Computed values

We ran r²SCAN on rhombohedral Ba₂CuO₂F (R-3m) and found that its volume is 21.5 Å3/atom.
When rhombohedral In₃Al₄P₄As₃ (R3m) is calculated with r²SCAN, the minimum optical phonon frequency ω_min at the Γ point (imaginary modes negative) is 31.97 cm⁻¹.
We ran B3PW91 on tetragonal MgCdTe₂ (P-4m2) and found that its computed bandgap energy is 2.59 eV.
We ran rigid-ion Morse (force field) on triclinic Zr₅Sn₃O₁₆ (P1) (remark: doubtful: the cell isn't fully relaxed) and found that its bulk modulus B is 256 GPa.
We ran HSE on orthorhombic Cs₄PdPtH₄ (Cmmm) and found that its computed bandgap energy is 1.91 eV.
When Cd3HgTe4 (P-43m) is calculated with GGA-PBEsol, the volume is 34.2 Å3/atom.
We ran PET-OMat-S+D3(BJ) (machine-learned potential) on monoclinic GaScIn₂N₄ (C2/m) and found that its formation energy is -0.46 eV/atom.
We ran GGA-PBEsol on monoclinic CaAl₃Ge (Cm) and found that its mean first-shell distance at the Al site is 2.867 Å.
When trigonal Ba₂CaSrNb₂O₉ (P-3m1) is calculated with GGA-PBEsol (remark: doubtful), the directionally averaged hole effective mass (harmonic mean) is 1.813 m0.
When monoclinic Ir₄Cd₄AlB (C2/m) is calculated with HSE, the computed bandgap energy is 0.00 eV.
We ran r²SCAN on Ga5P2AsSb2 (R3m) (on the lattice of In5P2AsSb2) and found that its mean nearest-neighbour (NN) spacing is 2.606 Å and its average Ga-site bond length (4 nearest neighbors) is 2.691 Å.
We ran r²SCAN on trigonal CrTi₂SiC₄ (P3m1) and found that its volume is 11.9 Å3/atom.
When monoclinic Al₂Si₂O₇ (C2/m) is calculated with LDA, the electron effective mass is 0.43 m0.
We ran WC on tetragonal Zr₂WSi₂ (P4/mbm) and found that its average DOS within approximately ±0.2 eV of the Fermi level is 0.344 states/eV per atom.
We ran LDA on YAuSe2 (R-3m) and found that its volume is 28.1 Å3/atom.
We ran MACE-MPA-0 (machine-learned potential) on Rh4Sn3Pb5 (P-43m) and found that its volume is 23.8 Å3/atom.
When Al3InP3Sb (Pmm2) is calculated with PET-OMat-S (machine-learned potential), the formation energy is -0.39 eV/atom.
We ran HSE on rhombohedral SrAg₂PbCl₆ (R-3) (pressure: 4.5 GPa) and found that its computed smallest direct gap is 4.711 eV.
We ran rVV10 on SbO2F (Cc) (remark: doubtful; without LO-TO splitting) and found that its highest Γ-point phonon frequency is 791 cm⁻¹.
We ran WC on cubic CaCu₄In (F-43m) and found that its average DOS within approximately ±0.2 eV of the Fermi level is 0.467 states/eV per atom.
When tetragonal Cs₃Ag₂Cl₂Br₃ (I4/mmm) is calculated with GGA-PBEsol (remark: without LO-TO splitting), the highest Γ-point phonon frequency is 196 cm⁻¹.
We ran r²SCAN on zincblende MgTe (+2% axial strain in the [110] direction) and found that its volume is 33.9 Å3/atom. Experiment gives unstrained MgTe (P63mc) a volume of 33.00 Å³/atom (diffraction).
We ran r2SCAN+SOC on tetragonal Y₃Au₂In (P4/mmm) ((100)-plane biaxial strain: -2%) and found that its volume is 23.7 Å3/atom.
We ran rSCAN on orthorhombic Ti₂Co₃Al (Cmmm) and found that its magnetic moment is 0.33 Bohr magnetons per atom.